First-principles data

C12H4I4Se2S4 (P-1), at 8 GPa
functional: r2SCAN+rVV10
remark: doubtful: the gap is so narrow that the bands may be crossed or inverted
computed Eg: 0.04 eV

hexagonal La2O2S, (0001)-plane biaxial strain: +1.5%
functional: r2SCAN meta-GGA
remark: without LO-TO splitting
highest-frequency Γ mode without LO–TO splitting: 416 cm⁻¹

Sc4W3S (Cmmm)
functional: r2SCAN meta-GGA
mean atomic volume: 19.1 Å³ per atom

Cr2Ga (I4/mcm)
functional: GGA-PBEsol
remark: doubtful
RI at 589 nm: 4.006
589 nm extinction coefficient: 4.019

Zr2V2CN3 (Cmmm)
functional: r2SCAN meta-GGA
ρ: 6.503 g cm⁻³
mean nearest-neighbour distance: 2.125 angstrom
unit cell dimension a: 6.253 angstrom
length of lattice vector b: 8.825 angstrom
length of lattice vector c: 3.132 angstrom
avg. NN distance at the Zr site (6 neighbors): 2.211 angstrom

TaFe6Zn (P4/mmm)
functional: PET-OMat-S (machine-learned potential)
E_f: 0.00 eV per atom

Cr5Ir (P4/mmm), (100)-plane biaxial strain: -2%
functional: GAM
remark: doubtful
near-Fermi-level density of states (DOS, window half-width ≈ 0.2 eV): 0.923 states/eV per atom
spin polarisation near the Fermi level: 77.00 %
largest single-site spin moment (m_max): 2.430 μB

Y2Ti2Rh3 (R-3m)
functional: GGA-PBEsol
near-Fermi-level density of states (DOS, window half-width ≈ 0.2 eV): 0.675 states/eV per atom

WRu8 (I4/mmm)
functional: GGA-PBEsol
remark: without LO-TO splitting
highest-frequency Γ mode without LO–TO splitting: 232 cm⁻¹

RbMg4Sb3 (P4/mmm), under uniaxial strain of +0.5% in the [001] direction
functional: mTASK
directionally averaged hole effective mass (harmonic mean): 0.590 m_0

Sn2BiSbTe5 (P1)
functional: GGA-PBEsol
mean atomic volume: 33.0 Å³ per atom

HfMn3Ga8 (P3m1), at a pressure of 6 GPa
functional: r2SCAN meta-GGA
near-Fermi-level density of states (DOS, window half-width ≈ 0.4 eV): 0.378 states/eV per atom
spin polarisation near the Fermi level: -6.61 %
largest single-site spin moment (m_max): 3.827 μB

CrN2 (P6_3/mmc)
functional: B3LYP
mean atomic volume: 7.9 Å³ per atom

RuIrCu3Al5 (Cm)
functional: GGA-PBEsol
mean atomic volume: 14.0 Å³ per atom

UPtPb (P-62m)
functional: LDA (VWN)
net magnetization: 0.89 Bohr magnetons per atom

Ti4AlC2N3 (R3m)
functional: PET-OMat-S (machine-learned potential)
E_f: -1.30 eV per atom

LaMoN3 (P2_1/m), (001)-plane biaxial strain: +1%
functional: HSE06 hybrid DFT
first-shell La bond distance (max.): 2.547 angstrom

InAl3SbAs3 (Pmm2)
functional: GGA-PBEsol
electron effective mass: 0.09 m_0

Pb2SeTe, sheet
functional: HSE06 hybrid DFT
computed minimum direct band gap: 1.383 eV

TiSn3S7Se (R3m)
functional: WC
remark: doubtful: it includes the strain energy of another functional's geometry
E_f: -0.70 eV per atom

SiC (P3m1), -2% uniaxial strain along [1-100]
functional: Vashishta (force field)
mean atomic volume: 10.2 Å³ per atom
expt.: unstrained SiC (R3m): volume = 10.36 Å³/atom (diffraction)

Ti3PtS6Se2 (P3m1)
functional: vdW-DF-C09
remark: doubtful: it includes the strain energy of another functional's geometry
E_f: -1.24 eV per atom

ZrFeSi (P4/nmm)
functional: r2SCAN meta-GGA
near-Fermi-level density of states (DOS, window half-width ≈ 0.2 eV): 0.450 states/eV per atom
modulus of rigidity (Hill average): 90.59 GPa
E_VRH: 226.5 GPa
elastic stiffness c11: 269.7 GPa
elastic stiffness c12: 95.33 GPa
elastic stiffness c13: 94.28 GPa

Ga2SeS (P21/m)
functional: r2SCAN+D3(BJ)
remark: doubtful
bulk elastic modulus: 24 GPa